B1 SrS by HSE06@PBE => computed electronic band gap 3.6 eV; vs expt.: band gap = 4.32 eV (an indirect gap, at an unstated temperature)
Ca2CdSnS4 (P4/mmm) by PET-OMAD-S (machine-learned potential) (remark: without LO-TO splitting) => ω_max(Γ) 257 cm⁻¹
CrGaS2Cl2, freestanding sheet, in the unit cell of CrGaS2Br2 by r2SCAN meta-GGA (remark: doubtful) => electron affinity 5.8 eV
Pb6S3Se2Te (P4/mmm), at 2 GPa by BLYP => V/N 30 Å³/atom